| compound | space group | case | theory | remark | result | measured |
|---|---|---|---|---|---|---|
| triclinic HfSnS2Se2 | No. 2 | - | rVV10 | - | density of states within about 0.4 eV of the Fermi level 0.254 states/eV per atom | - |
| Cd2TeO | P-4m2 | - | r2SCAN | - | density of states within about 0.4 eV of the Fermi level 0.217 states/eV per atom | - |
| orthorhombic Ti6W3Ni2Pd | No. 71 | - | PBEsol | - | density of states within about 0.4 eV of the Fermi level 0.656 states/eV per atom; shear modulus (Hill average) 84.20 GPa; Young's modulus (Hill average) 220.4 GPa; highest zone-centre vibration of the computed cell 307.6 cm⁻¹; energy of mixing from Ti2WNi and Ti2WPd in the Fm-3m structure 1.908 meV/atom; Poisson's ratio (Hill average) 0.309 | - |
| orthorhombic SrMgAuSiGe | No. 20 | - | LDA (VWN) | - | density of states within about 0.4 eV of the Fermi level 0.244 states/eV per atom | - |
| monoclinic PdTeSe | No. 14 | - | rVV10 | - | density of states within about 0.4 eV of the Fermi level 0.585 states/eV per atom | - |
| tetragonal Cd2SnPbBi4 | No. 82 | - | r2SCAN | - | density of states within about 0.4 eV of the Fermi level 0.183 states/eV per atom; highest zone-centre vibration of the computed cell 145.6 cm⁻¹; energy of mixing from CdSnBi2 and CdPbBi2 in the I-42d structure -0.344 meV/atom | - |
| orthorhombic In4Sn3Pb | No. 21 | - | PBEsol | - | density of states within about 0.4 eV of the Fermi level 0.494 states/eV per atom; energy of mixing from InSn and InPb in the I41/amd structure 1.872 meV/atom | - |
| hexagonal Ti3Mo3Ge2Si | No. 189 | - | HISS | - | density of states within about 0.4 eV of the Fermi level 0.461 states/eV per atom | - |
| tetragonal Fe2AgAl3 | No. 123 | - | N12 | - | density of states within about 0.4 eV of the Fermi level 0.836 states/eV per atom; spin polarisation near the Fermi level -24.05 %; largest spin moment on one atom 0.290 μB | - |
| orthorhombic Pd6CuAu2Zn3 | No. 65 | - | r2SCAN | - | density of states within about 0.4 eV of the Fermi level 0.260 states/eV per atom; shear modulus (Hill average) 46.36 GPa; Young's modulus (Hill average) 127.0 GPa; highest zone-centre vibration of the computed cell 216.5 cm⁻¹; energy of mixing from Pd2AuZn and Pd2CuZn in the P4/mmm structure 13.76 meV/atom; Poisson's ratio (Hill average) 0.370 | - |
| trigonal PtTeS | No. 156 | - | rev-vdW-DF2 | - | density of states within about 0.4 eV of the Fermi level 0.307 states/eV per atom; highest zone-centre vibration of the computed cell 273.4 cm⁻¹ | - |
| trigonal TiNb2AlC2 | No. 156 | - | LAK | - | density of states within about 0.4 eV of the Fermi level 0.327 states/eV per atom | - |
| monoclinic ZrSc2Fe3Pt6 | No. 12 | - | r2SCAN | - | density of states within about 0.4 eV of the Fermi level 0.420 states/eV per atom; spin polarisation near the Fermi level -68.71 %; highest zone-centre vibration of the computed cell 263.4 cm⁻¹; largest spin moment on one atom 2.889 μB; energy of mixing from ScFePt2 and ZrFePt2 in the P4/mmm structure -9.955 meV/atom | - |
| MgInZr8Cu2 | I4/mmm | - | optB88-vdW | - | density of states within about 0.4 eV of the Fermi level 0.849 states/eV per atom | - |
| hexagonal BaIn2 | No. 194 | - | r2SCAN+SOC | doubtful | density of states within about 0.4 eV of the Fermi level 0.122 states/eV per atom | - |
| monoclinic ZrMo2Se8 | No. 12 | - | mTASK | - | density of states within about 0.4 eV of the Fermi level 0.438 states/eV per atom | - |
| tetragonal HfNbPd | No. 129 | - | WC | - | density of states within about 0.4 eV of the Fermi level 0.772 states/eV per atom | - |
| orthorhombic TiNbSi4C6 | No. 25 | - | HISS | - | density of states within about 0.4 eV of the Fermi level 0.132 states/eV per atom; shear modulus (Hill average) 109.8 GPa; Young's modulus (Hill average) 283.4 GPa; Poisson's ratio (Hill average) 0.291; longitudinal speed of sound in a polycrystal 9.632 km/s; transverse speed of sound in a polycrystal 5.227 km/s | - |
| cubic Co6In2CN | No. 225 | - | r2SCAN+rVV10 | - | density of states within about 0.4 eV of the Fermi level 0.426 states/eV per atom; spin polarisation near the Fermi level -31.04 %; largest spin moment on one atom 1.189 μB | - |
| orthorhombic Nb3W2 | No. 69 | - | LDA | - | density of states within about 0.4 eV of the Fermi level 0.883 states/eV per atom | - |
| NbRhPtZn | F222 | - | AM05 | - | density of states within about 0.4 eV of the Fermi level 0.498 states/eV per atom | - |
| orthorhombic V2Ag5Au3 | No. 38 | - | PBEsol | doubtful: the cells may be in different spin or electronic states, so their differences needn't come from the stated change | density of states within about 0.4 eV of the Fermi level 0.681 states/eV per atom; highest zone-centre vibration of the computed cell 233.5 cm⁻¹ | - |
| monoclinic Au3Sn6BiSb2 | No. 12 | -1.5% strain applied along the [001] axis | PBEsol | - | density of states within about 0.4 eV of the Fermi level 0.461 states/eV per atom | - |
| B2 ruthenium aluminide | - | - | r2SCAN | - | density of states within about 0.4 eV of the Fermi level 0.745 states/eV per atom; shear modulus (Hill average) 116.9 GPa; Young's modulus (Hill average) 298.5 GPa; elastic constant C11 347.5 GPa; elastic constant C12 160.8 GPa; elastic constant C44 135.8 GPa | shear modulus 106 GPa (polycrystal, experimental column of Table 8), Young's modulus 267 GPa |